Calculated properties

Calculations on Ta4NbHfC4 (C2/m) with PET-OMat-S (machine-learned potential) yield an average volume per atom of 13.2 A^3/atom.

Calculations on orthorhombic SrCu2O3 (Cmmm, orthorhombic) (P = 3 GPa) with PET-OMat-S (machine-learned potential) (remark: without LO-TO splitting) yield a highest phonon wavenumber at q = 0 (without LO–TO splitting) of 589 1/cm.

Calculations on monoclinic LiAgGeS3 (P21, monoclinic) with DFT (PBE) yield a harmonic average of the effective mass of holes over crystal directions of 1.661 m_0.

With PET-OMat-S (machine-learned potential), we obtain for orthorhombic Co3PtPdNi (Pmm2, orthorhombic) a heat of formation of 0.00 eV atom⁻¹.

With vdW-DF-cx, we obtain for cubic Rb2AgMnF6 (Fm-3m, cubic) a density of states within about 0.2 eV of the Fermi energy of 0.219 states/eV per atom, a spin polarisation near the Fermi level of 100 % and a maximum local spin moment of 3.663 Bohr magnetons.

With r2SCAN meta-GGA, we obtain for CdHg2ZnTe4 (Pmm2) (+1.2% uniaxial strain along [001]) a first-shell Hg bond distance (max.) of 2.843 angstrom and an average transverse strain of -0.487 %.

Calculations on monoclinic Al4PAs2Sb (Cm, monoclinic) (cell parameters taken from Ga4PAs2Sb) with PET-MAD-S 1.6+D3(BJ) (machine-learned potential) yield a lowest optical-branch frequency at the BZ center (negative for an imaginary mode) of 63.45 1/cm.

With PBE+D3(BJ), we obtain for trigonal Zn4S3O (P3m1, trigonal) ((0001)-plane biaxial strain: -1%) an average volume per atom of 17.6 A^3/atom.

With SCAN, we obtain for hcp palladium (initial structure: hcp) a calculated energy band gap of 0.00 eV. When Pd (Fm-3m) is measured, the band gap is 0 eV (a metal, no gap).

Calculations on 4H-silicon carbide (uniaxially strained by -3% along [0001], zero transverse strain) with DFT (PBEsol) yield a total energy per atom referenced to zero strain of 16.71 meV atom⁻¹ and a uniaxial tensile stress (negative in compression) of -17.35 GPa.

Calculations on tetragonal BaCaTi2O6 (P4/mmm, tetragonal) (under uniaxial strain of -0.8% in the [110] direction) with DFT (PBE) yield a calculated Eg (direct) of 2.034 eV.

With DFT (PBEsol), we obtain for Sr2ZrTiO6 (I4/m) (+0.75% biaxial strain in the (100) plane) an average volume per atom of 12.9 A^3/atom.

With DFT (PBEsol), we obtain for cubic MgCdGa4O8 (F-43m, cubic) (remark: doubtful: it includes the strain energy of another functional's geometry) a heat of formation of -1.96 eV atom⁻¹.

With r2SCAN+D3(BJ), we obtain for rhombohedral ordered AlSe0.5S0.5 (R3m, rhombohedral) an electron effective mass m* of 0.50 m_0.

Calculations on monoclinic Zn2Al3 (C2/m, monoclinic) ((100)-plane biaxial strain: -1%) with MACE-MPA-0 (machine-learned potential) yield an average volume per atom of 16.1 A^3/atom.

With PBE+SOC, we obtain for orthorhombic ordered Sn0.375Si0.125Ge0.5 (Amm2, orthorhombic) (under uniaxial strain of -0.8% in the [001] direction) a density of states within about 0.2 eV of the Fermi energy of 0.088 states/eV per atom.

With HSE06@PBE, we obtain for orthorhombic ordered Ge0.5Si0.5O2 (Cmmm, orthorhombic) (P = 6 GPa) a calculated Eg (direct) of 4.963 eV.

With DFT (PBEsol), we obtain for orthorhombic lanthanum scandate (Pnma, orthorhombic) ((001)-plane biaxial strain: +1%) an electron effective mass m* of 1.28 m_0.

With PBE+U, we obtain for monoclinic Na2CoMnO4 (P2/c, monoclinic) an a of 5.647 angstrom, a b of 6.116 angstrom, a cell parameter along the c axis of 5.197 angstrom and an angle β between the conventional lattice vectors a and c of 108.1 degrees.

Calculations on rhombohedral KRbSn2O3 (R-3m, rhombohedral) with PET-MAD-S 1.6 (machine-learned potential) yield an average volume per atom of 22.6 A^3/atom.

With HSE06@PBE, we obtain for hexagonal silica (P6322, hexagonal) ((10-10)-plane biaxial strain: +2.4%) a calculated Eg (direct) of 7.145 eV. In the lab, unstrained SiO2 (P42/mnm) shows an optical gap of 8.75 eV (single crystal, 290 K, optical absorption threshold).

With revTPSS, we obtain for trigonal ordered W0.5Mo0.5N (P-3m1, trigonal) (remark: doubtful: it includes the strain energy of another functional's geometry) a heat of formation of -0.34 eV atom⁻¹.

With DFT (PBE), we obtain for hexagonal lanthanum oxysulfide (P-3m1, trigonal) ((0001)-plane biaxial strain: +1.5%) a lowest optical-branch frequency at the BZ center (negative for an imaginary mode) of 98.20 1/cm and an average ε∞ of 5.200. Experimentally, unstrained La2O2S (P-3m1) has an electronic permittivity of 4.67.

Calculations on orthorhombic KY2CuS4 (Cmcm, orthorhombic) (biaxially strained by +1% in the (001) plane, cell otherwise fixed) with HSE06 hybrid DFT yield a calculated Eg (direct) of 2.104 eV.

With MACE-MPA-0 (machine-learned potential), we obtain for orthorhombic AgCuIn (Imma, orthorhombic) a heat of formation of 0.05 eV atom⁻¹.

Calculations on trigonal ordered Cd0.5Zn0.5Se (P3m1, trigonal) ((0001)-plane biaxial strain: +1%) with B3PW91 yield a calculated energy band gap of 1.92 eV. Experiment gives unstrained Cd0.5Zn0.5Se (alloy, F-43m) a band gap of 2.1 eV (experimental value quoted from Adachi's 2009 compilation).

Calculations on orthorhombic VTaO4 (Cmc21, orthorhombic) with revTPSS yield a maximum local spin moment of 1.854 Bohr magnetons.

With CHGNet 0.3.0 (machine-learned potential), we obtain for hexagonal close-packed zinc an elastic stiffness c44 of 12.91 GPa, a polycrystalline Poisson's ratio ν (Hill average) of 0.405, a vL (polycrystal) of 3.343 km s⁻¹, a polycrystalline transverse sound velocity of 1.338 km s⁻¹ and a Debye temperature derived from elastic moduli of 181.5 K. Experimentally, Zn (P63/mmc) has a C44 of 37.8 GPa (single crystal), a Poisson's ratio of 0.25 (hcp), a longitudinal speed of sound of 4.21 km/s (polycrystal, 295 K), a transverse speed of sound of 2.44 km/s (polycrystal, 295 K) and a Debye temperature of 327 K (low-temperature value).

With r2SCAN meta-GGA, we obtain for orthorhombic In3P2As (Pmm2, orthorhombic) a harmonic average of the effective mass of holes over crystal directions of 0.130 m_0.

With r2SCAN meta-GGA, we obtain for hexagonal HfSiC2 (P63mc, hexagonal) ((10-10)-plane biaxial strain: +1.5%) a total energy per atom referenced to zero strain of 5.980 meV atom⁻¹ and a mean in-plane normal stress in the tension-positive convention of 4.810 GPa.

Calculations on tetragonal copper zinc germanium selenide (I-4, tetragonal) ((001)-plane biaxial strain: -2.25%) with DFT (PBEsol) yield an average volume per atom of 21.1 A^3/atom. In the lab, unstrained Cu2ZnGeSe4 (I-42m) shows a volume of 21.73 Å³/atom (diffraction).

Calculations on rhombohedral In2GaAl2As5 (R3m, rhombohedral) ((11-20)-plane biaxial strain: -3%) with PBE+D3(BJ) yield an average volume per atom of 24.2 A^3/atom.